First-principles data

tetragonal calcium metaniobate (CaNb2O6) [P42/mnm, tetragonal] was studied in r²SCAN, where its volume equals 12.6 Å³ per atom. Experiment gives CaNb2O6 (Pbcn) a volume of 12.41 Å³/atom (diffraction).
Within GGA-PBE, tetragonal BaMnSb2 [I4/mmm, tetragonal] (-0.5% biaxial strain in the (001) plane) is found to have a volume of 30.3 Å³ per atom. Measurements on unstrained BaMnSb2 (I4/mmm) find a volume of 31.22 Å³/atom (diffraction).